formula	symmetry	case	functional	volume [Å^3/atom]	expt.
SrHF	P4/nmm	-	PBEsol	16.1	-
monoclinic Sn3O4	P21/c, No. 14	-0.75% uniaxial strain along [001]	rev-vdW-DF2	16.8	-
orthorhombic La2Cu2O5	Pbam, No. 55	+1.6% biaxial strain in the (100) plane	PBEsol	12.2	unstrained La2Cu2O5 (Pbam): volume = 12.53 Å³/atom (diffraction)
tetragonal BaNi2As2	I4/mmm	-	r2SCAN	20.1	-
Fe12Si5	R32	-	PET-OMat-S (machine-learned potential)	11.4	-
TaMn2In	P4/mmm	-	PBEsol	14.8	-
rhombohedral Y3ScO6	R3, No. 146	-	PBEsol	13.5	-
Cu2STe	R3m	-	r2SCAN	20.6	-
orthorhombic SrCaMg2Zn2Ge4	C222, No. 21	-1% uniaxial strain along [001]	PBEsol	20.7	-
CdMoIr2	P4/mmm	-	HSE06	15.5	-
rhombohedral Ga5Al3As8	R3m, No. 160	R3m order with 38% unlike pairs	r2SCAN	22.8	-
ZrSnS2Se2	P3m1	+1.2% biaxial strain in the (0001) plane	rev-vdW-DF2	24.6	-